Measurements on Cu2Ag2O3 (I41/amd) find an optical gap of 2.2 eV (direct, RF sputtered film). According to hybrid DFT (HSE06), Cu₂Ag₂O₃ (I4₁/amd, no. 141) has a calculated least direct gap of 2.30 eV.
At the hybrid DFT (HSE06) level, BeSr₃O₃Te (P6₃/mmc, no. 194) shows a calculated least direct gap of 3.68 eV.
According to hybrid DFT (HSE06), Cs3Ir2Br9 (P-3m1) has a calculated least direct gap of 1.98 eV.
According to DFT (r2SCAN), IrGeAs (Pmn2₁, no. 31) has a calculated least direct gap of 0.55 eV.
According to hybrid DFT (HSE06), K3LuI6 (R-3) has a calculated least direct gap of 4.77 eV.
According to HSE06+D3, HfS₂Cl₂ (P1̄, no. 2) has a calculated least direct gap of 2.69 eV, a density of 4.62 g/cm³ and an energy above competing phases of 21 meV/atom.
According to hybrid DFT (HSE06), ThIF3 (Pnma) has a calculated least direct gap of 3.93 eV.
According to DFT (r2SCAN), KTeO₂F (P1, no. 1) has a calculated least direct gap of 2.90 eV.
At the DFT (r2SCAN) level, scheelite-type ZrGeO₄ shows a calculated least direct gap of 4.72 eV.
At the hybrid DFT (HSE06) level, Mg₃PN (Pnma, no. 62) shows a calculated least direct gap of 2.37 eV.
In the lab, As4O6 (Fd-3m) shows a band gap of 4.0 eV (senarmontite type). At the DFT (r2SCAN) level, arsenolite (As4O6) (Fd-3m) shows a calculated least direct gap of 4.62 eV.
Measurements on BiLiO3 (Pccn) find an optical gap of 1.7 eV (diffuse reflectance). At the hybrid DFT (HSE06) level, BiLiO₃ (C2/m, no. 12) shows a calculated least direct gap of 2.44 eV.
According to hybrid DFT (HSE06), YbRaSbH (P4/nmm, no. 129) has a calculated least direct gap of 0.90 eV.
At the DFT (r2SCAN) level, TiTb₂N₂S₂ (Cmce, no. 64) (remark: 4f levels left out) shows a calculated least direct gap of 0.83 eV.
According to DFT (r2SCAN), Ge2SiO6 (C2) has a calculated least direct gap of 4.89 eV.
According to HSE06+D3, ZrZn₂ON₂ (R3m, no. 160) has a calculated least direct gap of 2.87 eV and a density of 6.20 g/cm³.
Measurements on BN (hexagonal (layered), P63/mmc) find a smallest direct gap of 6.42 eV (film, 300 K, photocurrent excitation spectroscopy). Measurements on BN (phase not stated) find a density of 2.25 g/cm³ (ceramic, 0 to 5% porosity). According to HSE06+D3, BN (P6̄m2, no. 187) has a calculated least direct gap of 5.92 eV, a density of 2.33 g/cm³ and an energy above competing phases of 29 meV/atom.
According to hybrid DFT (HSE06), Ag₂Ba₂O₃ (C2/m, no. 12) has a calculated least direct gap of 3.48 eV.
At the hybrid DFT (HSE06) level, K₅N₃O₁₀ (Imm2, no. 44) shows a calculated least direct gap of 3.34 eV.
At the hybrid DFT (HSE06) level, LiHS (P4/nmm) shows a calculated least direct gap of 3.90 eV.
At the r²SCAN+rVV10 level, HoNaCl₄ (P1̄, no. 2) (remark: 4f levels left out) shows a calculated least direct gap of 5.14 eV.
At the HSE06+D3 level, Pb₂GeClF₅ (Cm, no. 8) shows a calculated least direct gap of 4.66 eV, a density of 6.78 g/cm³ and an energy above competing phases of 52 meV/atom.
At the r²SCAN+rVV10 level, FeBrCl (Pmm2, no. 25) shows a calculated least direct gap of 0.89 eV.
At the hybrid DFT (HSE06) level, Ba₃P₂ (R3̄c, no. 167) shows a calculated least direct gap of 1.59 eV.